[DFT (PBE)] Al2BiLaO6 (space group P4/mmm): ρ = 7.521 g/cm³, ⟨dNN⟩ = 2.056 Å, cell length a = 3.804 Å, unit-cell parameter c = 7.596 Å, mean bond length between the Bi site and its 12 nearest neighbours = 2.690 Å
[DFT (PBEsol)] ordered Sc0.5In0.5N (space group R-3m), -1.5% axial strain in the [0001] direction: strain energy per atom = 2.651 meV per atom, uniaxial stress (+ tensile, − compressive) = -4.739 GPa
[PBEsol+U] nickel metavanadate (NiV2O6), 2D sheet, +0.5% equibiaxial in-plane strain: magnetization M = 0.22 μB/atom
[DFT (PBE)] CsO3Cl (space group Pmn21), +4.5% biaxial strain in the (100) plane: longest Cl bond length in the first coordination shell = 1.514 Å, out-of-plane strain ε⊥ for the (100) orientation = -3.115 %
[GLLB-SC] Al2As4Ga4PSb (space group C2), +2% equibiaxial strain in (001): calculated minimum direct band gap = 0.998 eV
[WC] vanadium monotelluride (VTe) (space group Cmcm): maximum local spin moment = 2.038 Bohr magnetons
[DFT (PBE)] AlAsPbSe (space group P4/mmm), in the unit cell of SnAlAsSe: ⟨dNN⟩ = 2.831 Å, mean bond length between the Pb site and its 6 nearest neighbours = 2.845 Å
[Stillinger-Weber (force field)] ordered Cd0.4Hg0.6S0.6Se0.4 (space group R3m): Voigt–Reuss–Hill shear modulus = 27.53 GPa, Young's modulus (Voigt–Reuss–Hill average) = 71.53 GPa, C11 = 97.63 GPa, C12 = 41.04 GPa, C13 = 38.40 GPa, C33 = 104.0 GPa
[r2SCAN+D3(BJ)] ordered In0.5Ga0.5S0.125Se0.875 (space group P3m1): hole eff. mass (directional harmonic avg.) = 0.431 m_0
[DFT-LDA] Li2Pd3SSe8 (space group R-3m): calculated electronic band gap = 0.00 eV
[r2SCAN meta-GGA] half-Heusler BiNiTm: average volume per atom = 22.2 A^3/atom
[r2SCAN meta-GGA] polar orthorhombic hafnia (space group Pca21), under 7.5 GPa: longest O bond length in the first coordination shell = 2.193 Å, volumetric change = -2.996 %
[DFT (PBE)] NiAg2Cu4 (space group I4mm): mean density of states in a window of roughly ±0.2 eV centred on EF = 0.358 states/eV per atom
[DFT (PBEsol)] ordered Sn0.5Si0.5C (space group P63mc): average volume per atom = 13.0 A^3/atom
[HSE06@PBE] In4P3As (space group Cm), +1% biaxial strain in the (010) plane, other dimensions held: calculated minimum direct band gap = 0.853 eV
[r2SCAN meta-GGA] ordered NbS1.5Se0.5, 2D sheet (remark: doubtful): electron work function = 6.07 eV
[CHGNet 0.3.0 (machine-learned potential)] ordered Hf0.5Zr0.5VO4 (space group C222): average volume per atom = 13.1 A^3/atom
[GW (G0W0@LDA)] CsAuO (space group Cmcm): calculated minimum direct band gap = 2.649 eV
[r2SCAN meta-GGA] AlCNbTi (space group P-3m1), +1.2% axial strain in the [0001] direction: average lateral strain = -0.240 %
[DFT-LDA] ordered Ge0.75Si1.25C (space group Pm), -2.4% equibiaxial strain in (100): calculated electronic band gap = 0.00 eV
[rev-vdW-DF2] 1T-tungsten disulphide, under 0.5 GPa: average volume per atom = 17.7 A^3/atom; vs experimental value: WS2 (R3m) at ambient pressure: volume 17.74 Å³/atom (diffraction)
[DFT (PBE)] CsNaCd8Bi6 (space group Pmmm), +0.75% biaxial strain in the (001) plane: average volume per atom = 33.7 A^3/atom
[DFT (PBEsol)] hafnium diselenide (HfSe2), 2D sheet, +1% equibiaxial in-plane strain: electron affinity (EA) = 4.99 eV
[PBE+D3(BJ)] ordered AlTe0.25Se0.25S0.5 (space group P3m1), +1% equibiaxial strain in (0001): cell length a = 3.762 Å, unit-cell parameter c = 16.05 Å, ρ = 3.197 g/cm³, ⟨dNN⟩ = 2.448 Å, minimum first-shell coordination distance d_min of Al = 2.373 Å, longest Al bond length in the first coordination shell = 2.602 Å
[PET-OMat-S (machine-learned potential)] Cd2Zr (space group Fd-3m): Voigt–Reuss–Hill shear modulus = 40.26 GPa, Young's modulus (Voigt–Reuss–Hill average) = 104.6 GPa, C11 = 143.0 GPa, C12 = 58.39 GPa, C44 = 38.95 GPa, Poisson's ratio (Voigt–Reuss–Hill average) = 0.299
[r2SCAN meta-GGA] copper monosulfide (CuS) (space group F-43m): calculated electronic band gap = 0.00 eV
[PET-OMat-S (machine-learned potential)] Pb3S2Se (space group P-3m1), -3% biaxial strain in the (0001) plane, other dimensions held: strain energy per atom = 17.82 meV per atom, mean in-plane normal stress in the tension-positive convention = -3.653 GPa
[PBE+D3(BJ)] S3SeTaW (space group P3m1): cell length a = 3.256 Å, unit-cell parameter c = 12.23 Å, ρ = 7.984 g/cm³, ⟨dNN⟩ = 2.458 Å
[DFT-LDA] alpha-tungsten(VI) oxide (space group P4/nmm), -3% biaxial strain parallel to (001), zero out-of-plane strain: calculated electronic band gap = 0.55 eV; vs experimental value: unstrained WO3 (monoclinic, P21/c): band gap 2.8 eV
[PET-MAD-S 1.6 (machine-learned potential)] NaCl-type indium(III) phosphide: Voigt–Reuss–Hill shear modulus = 49.68 GPa, Young's modulus (Voigt–Reuss–Hill average) = 123.0 GPa, Poisson's ratio (Voigt–Reuss–Hill average) = 0.238, longitudinal acoustic velocity (polycrystalline average) = 4.971 km s⁻¹, shear sound speed (polycrystalline) = 2.915 km s⁻¹, Debye temperature derived from elastic moduli = 350.4 K; vs experimental value: InP (F-43m): shear modulus 34 GPa, Young's modulus 89 GPa, Poisson's ratio 0.292 (isotropic average of measured elastic constants), longitudinal speed of sound 5.13 km/s; InP (zincblende, F-43m): transverse speed of sound 3.103 km/s (300 K, one of two shear modes), Debye temperature 321 K (0 K)
[DFT-LDA] ordered Ba0.5Sr0.5HfO3 (space group P4/mmm) (remark: doubtful): hole eff. mass (directional harmonic avg.) = 1.185 m_0
[revTPSS] VZrCN (space group R3m): mean density of states in a window of roughly ±0.2 eV centred on EF = 0.449 states/eV per atom, mean Fermi velocity ⟨vF⟩ = 4.012 10⁵ m/s